Calculated properties

- Zn₂SeTe in P3m1, trigonal, ε_biax = +1% in the (0001) plane: Stillinger-Weber (force field) lowest Γ-point phonon frequency excluding acoustic modes (imaginary reported as negative) 76.15 cm^-1
- Fe₂SeTe in P4mm, tetragonal, -3.6% (001) biaxial strain, out-of-plane dimension fixed: rev-vdW-DF2 mean NN distance 2.421 Å, shortest Fe–neighbor distance in the first coordination shell 2.376 Å, longest Fe bond length in the first coordination shell 2.556 Å
- Ag2TaSbO6 in R-3: SevenNet-0 (machine-learned potential) formation energy -1.48 eV atom⁻¹
- MgZnO₂ in P3m1, trigonal, P = 10 GPa: GGA-PBE lowest Γ-point phonon frequency excluding acoustic modes (imaginary reported as negative) 127.9 cm^-1, mean high-frequency relative permittivity 3.662, polarization-averaged long-wavelength refractive index 1.914
- TiTaC₂ in R-3m, rhombohedral: PET-OMAD-S (machine-learned potential) cell volume per atom 10.4 Å^3/atom
- IrSb₃ (iridium triantimonide) in Im-3, cubic, -2.4% [111] uniaxial strain, lateral dimensions fixed: SevenNet-0 (machine-learned potential) strain energy E_s 5.899 meV/atom, longitudinal stress in uniaxial tension (+) or compression (−) -3.088 GPa
- Na₃Li₃Cl₄I₂ in P2/m, monoclinic, ε_biax = +3% in the (100) plane: GGA-PBEsol cell volume per atom 23.3 Å^3/atom
- CrPCl in P-6m2, hexagonal, P = 4 GPa: rev-vdW-DF2 a 3.392 Å, unit-cell edge length c 10.93 Å, density 3.611 g/cm^3, mean NN distance 2.382 Å, shortest P–neighbor distance in the first coordination shell 2.266 Å, longest P bond length in the first coordination shell 2.277 Å
- TaNbSe₈ in P422, tetragonal: PET-OMat-S (machine-learned potential) (remark: without LO-TO splitting) highest optical phonon frequency at Γ 251 cm^-1
- InAlN₂ in P3m1, trigonal, ε_biax = +1% in the (0001) plane: LAK direction-averaged hole mass m_h (harmonic mean) 0.550 m_0, strain energy E_s 2.524 meV/atom, mean in-plane normal stress in the tension-positive convention 3.039 GPa
- CrBr₃ (chromium(III) bromide), nanosheet, in-plane ε_xx = ε_yy = +1.5%: GGA-PBE maximum atom-resolved spin moment 2.787 μ_B, strain energy E_s 1.972 meV/atom, average in-plane stress (tensile positive) 0.566 N/m
- Ga3V3N8 in P-6, +3% uniaxial strain along [0001]: AM05 theoretical band gap E_g 0.20 eV
- Ga₂AlSb₃ in C222₁, orthorhombic: PET-OMAD-S+D3(BJ) (machine-learned potential) G_H 27.19 GPa, Hill Young's modulus E_H 69.87 GPa, polycrystalline Poisson's ratio ν (Hill average) 0.285, Vickers hardness H_V from an empirical formula 4.106 GPa, longitudinal wave velocity of the polycrystalline aggregate 4.128 km s⁻¹, aggregate shear-wave velocity V_S 2.264 km s⁻¹
- TiV4Mo in F-43m: GGA-PBE near-Fermi-level density of states (DOS, window half-width ≈ 0.2 eV) 1.347 states/eV per atom
- SiC (silicon carbide) in P6₃/mmc, hexagonal: DFT-LDA theoretical band gap E_g 1.13 eV; vs lab value: SiC (6H, P63mc): band gap 3.0 eV (298 K)
- Cd₂PI in R3m, rhombohedral, +3% [1-100] uniaxial strain: GGA-PBEsol a 4.423 Å, unit-cell edge length c 22.49 Å, density 5.118 g/cm^3, mean NN distance 2.590 Å, shortest P–neighbor distance in the first coordination shell 2.437 Å, longest P bond length in the first coordination shell 2.536 Å
- Sc2GeSiO7 in Cm: WC theoretical band gap E_g 4.46 eV
- orthorhombic weberite Na₂CoFeF₇: PBE+U maximum atom-resolved spin moment 4.410 μ_B
- WSSe, nanosheet, uniaxial strain of +3% in the sheet plane, transverse to the shortest primitive vector, no Poisson relaxation: Stillinger-Weber (force field) strain energy E_s 10.37 meV/atom, uniaxial stress as force per unit width (positive for tension) 3.646 N/m
- Mg₃ZnO₄ in Pmm2, orthorhombic, ε_biax = -0.75% in the (010) plane: GGA-PBEsol low-frequency dielectric constant 9.2
- LuFe₂O₄ in C2/m, monoclinic, ε_biax = +2% in the (001) plane: r²SCAN net spin moment 0.00 μ_B/atom; vs lab value: unstrained LuFe2O4 (charge-ordered layered rhombohedral-derived, R-3m): saturation moment per atom 0.4143 μB (magnetisation)
- Al₂Cu in P-3m1, trigonal, +1.5% [1-100] uniaxial strain: r²SCAN (remark: without LO-TO splitting) highest optical phonon frequency at Γ 356 cm^-1
- Cu₂SSe in P3m1, trigonal, ε_biax = -1% in the (100) plane: GGA-PBEsol theoretical band gap E_g 0.00 eV
- 3R-silver nickelate, -0.8% [11-20] uniaxial strain: GGA-PBE cell volume per atom 11.7 Å^3/atom; vs lab value: unstrained AgNiO2 (R-3m): volume 11.45 Å³/atom (diffraction)
- MgCl₂ (magnesium dichloride), nanosheet: r²SCAN formation energy -2.14 eV atom⁻¹
- Ni₃InBi in P-6m2, hexagonal: MACE-MPA-0 (machine-learned potential) formation energy 0.06 eV atom⁻¹
- Pb₂ZrTiO₆ (PZT 50/50) in Pmm2, orthorhombic: r²SCAN formation energy -2.66 eV atom⁻¹
- 1T-PtSe2 in P-3m1: DFT-LDA cell volume per atom 19.2 Å^3/atom; vs lab value: volume 20.18 Å³/atom (diffraction)
- L12-ordered Fe₃Pt: GGA-PBEsol cell volume per atom 12.5 Å^3/atom; vs lab value: volume 12.97 Å³/atom (diffraction)
- CoCu in P-6m2, hexagonal, ε_biax = -1.6% in the (11-20) plane: r²SCAN net spin moment 0.88 μ_B/atom
- CdZn3S2Te2 in P-4m2: Stillinger-Weber (force field) cell volume per atom 25.1 Å^3/atom
- LiPbN in P42/mmc, at 6 GPa: RPBE near-Fermi-level density of states (DOS, window half-width ≈ 0.2 eV) 0.236 states/eV per atom